PtAl (space group I4₁/amd), cell parameters taken from PtCu by PBEsol → density of states within about 0.2 eV of the Fermi energy 0.237 states/eV per atom, Fermi-surface average of v_F 8.818 10⁵ m/s, Drude ħω_p (rms average over x, y and z) 6.278 eV, Drude plasma frequency for light polarized in the basal plane 6.587 eV, c-axis Drude plasma frequency 5.609 eV, orientationally averaged ρλ figure of merit 12.10 10⁻¹⁶ Ω m²
B2 RhAl by r2SCAN → volume 13.2 Å³/atom
IrHg2 (space group P4/mmm) by PBEsol → density ρ 15.53 g/cm³, mean nearest-neighbour distance 2.748 Å, cell parameter a 4.642 Å, c-axis length 2.944 Å, average nearest-neighbor distance at the 10-coordinate Ir site 2.788 Å
MgCdZnS₃ (space group P3m1) by PET-OMAD-S (machine-learned potential) → volume 22.1 Å³/atom
Ag₃Rh (space group P6̄m2) by PBEsol (remark: without LO-TO splitting) → ω_max(Γ) 203 1/cm
zinc-blende CdS (space group F-43m) by WC → theoretical band-gap energy 0.99 eV; vs observed: band gap 2.42 eV (sphalerite, 298 K)
calcite CaCO₃, at 10 GPa by r2SCAN → volume 11.1 Å³/atom; vs observed: CaCO3 (R-3c) at ambient pressure: volume 12.25 Å³/atom (diffraction)
rock-salt PbTe (space group Fm3̄m) by LDA → volume 32.3 Å³/atom; vs observed: volume 33.90 Å³/atom (diffraction)
Hf₂CN (space group R3̄m) by MACE-MPA-0 (machine-learned potential) → heat of formation -1.48 eV/atom
NaCl-type BaS, +1.5% (111) biaxial strain by PBE0 → theoretical smallest direct gap 4.069 eV; vs observed: unstrained BaS (NaCl type, Fm-3m): smallest direct gap 3.94 eV (single crystal, 2 K, direct gap at X point)
CaZn₂P₂ (space group P3̄m1), -1% strain applied along the [0001] axis by RPBE+D3 → volume 19.1 Å³/atom; vs observed: unstrained CaZn2P2 (P-3m1): volume 19.31 Å³/atom (diffraction)
CdAg (space group Pm3̄m), cell parameters taken from MgAg by PBE → density of states within about 0.2 eV of the Fermi energy 0.245 states/eV per atom, Fermi-surface average of v_F 14.71 10⁵ m/s, modulus of rigidity (Hill average) 21.55 GPa, E_VRH 60.06 GPa, C11 98.65 GPa, C12 91.56 GPa
CrB-type NbB by r2SCAN → volume 11.4 Å³/atom; vs observed: volume 11.39 Å³/atom (diffraction)
antifluorite Na₂O by PBE+SOC → theoretical smallest direct gap 1.977 eV
SiC (space group P6̄m2), -0.5% (0001) biaxial strain by GFN1-xTB (tight binding) (remark: doubtful: it relaxed to a cell whose proportions differ from the given one's by over 8%) → strain energy 1.572 meV/atom, mean in-plane stress σ_∥ (positive = tensile) -3.191 GPa
GaAl₂SbP₂ (space group P3m1) by PBEsol → volume 23.1 Å³/atom
WTaC2 (space group Pmm2) by PBEsol → resistivity ρ at 300 K 26.5 μΩ-cm
zinc-blende HgSe (space group F4̄3m), at 4 GPa by r2SCAN → volume 27.7 Å³/atom; vs observed: HgSe (F-43m) at ambient pressure: volume 28.07 Å³/atom (diffraction)
NaYSe2 (space group R-3m) by PBEsol → cell parameter a 4.086 Å, c-axis length 20.69 Å, density ρ 4.494 g/cm³, mean nearest-neighbour distance 2.884 Å, distance from selenium to the closest atom in its first coordination shell 2.845 Å, longest Se–X distance (X = first-shell neighbor) 3.003 Å; vs observed: a = 4.118, c = 20.82 Å (NaFeO2 type)
Al₂Pt (space group I4/mmm) by LDA (VWN)+SOC → density of states within about 0.2 eV of the Fermi energy 0.243 states/eV per atom, Fermi-surface average of v_F 9.253 10⁵ m/s
CdTe, -1% (001) biaxial strain by LAK (remark: without LO-TO splitting) → ω_max(Γ) 133 1/cm; vs observed: unstrained CdTe (F-43m): highest zone-centre phonon 141 cm⁻¹ (Raman scattering)
ordered Ge₀.₂₅Si₀.₇₅ (space group R3m) by LDA (remark: doubtful: it includes the strain energy of another functional's geometry) → heat of formation 0.01 eV/atom
YScAlN₃ (space group P3m1) by PBE+SOC → conduction-band effective mass 0.28 m_0
RuCuTi2 (space group P4/mmm), on the lattice of RuCuAl2 by r2SCAN → lowest optical-branch frequency at the BZ center (negative for an imaginary mode) 173.6 1/cm, ab-plane electron-phonon resistivity at 300 K 48.89 μΩ-cm, phonon contribution to the c-axis resistivity at 300 K 27.88 μΩ-cm, λ 0.903, electronic mean free path at T = 300 K 3.429 nm
RuAg (space group R-3m) by r2SCAN (remark: without LO-TO splitting) → ω_max(Γ) 217 1/cm
RuCuAl (space group I4mm) by PET-OMat-S (machine-learned potential) → bulk modulus K 163 GPa
ZnO, at 8 GPa by PET-OMAD-S (machine-learned potential) → C44 27.68 GPa, Poisson's ratio (Hill) 0.416, longitudinal acoustic velocity (polycrystalline average) 6.080 km/s, polycrystalline shear wave velocity 2.304 km/s, Θ_D (elastic) 347.5 K; vs observed: ZnO (P63mc) at ambient pressure: Poisson's ratio 0.34, transverse speed of sound 2.86 km/s (298 K); ZnO (wurtzite, P63mc) at ambient pressure: C44 44 GPa (298 K), Debye temperature 416 K (calorimetric, low-temperature limit); ZnO (zincite, P63mc) at ambient pressure: longitudinal speed of sound 6.4 km/s
α-MoB2 (space group P6/mmm), at 15 GPa by PBEsol → relative volume variation -4.210 %
ZrNCl (space group R3̄m), at 4.5 GPa by PBE+D3(BJ) (remark: without LO-TO splitting) → ω_max(Γ) 620 1/cm; vs observed: ZrNCl (R-3m) at ambient pressure: highest zone-centre phonon 605 cm⁻¹ (Raman scattering)
NbPt₂ (space group Immm), cell parameters taken from VPt₂ by optB88-vdW → density of states within about 0.2 eV of the Fermi energy 0.475 states/eV per atom, Fermi-surface average of v_F 6.882 10⁵ m/s
zinc-blende BP (space group F-43m), +2.4% biaxial strain in the (001) plane, other dimensions held by PBE0 → theoretical band-gap energy 2.37 eV; vs observed: unstrained BP (adamantine, F-43m): band gap 2.0 eV (300 K)
NbRuSi₂ (space group I4̄m2) by PET-OMat-S (machine-learned potential) → volume 14.5 Å³/atom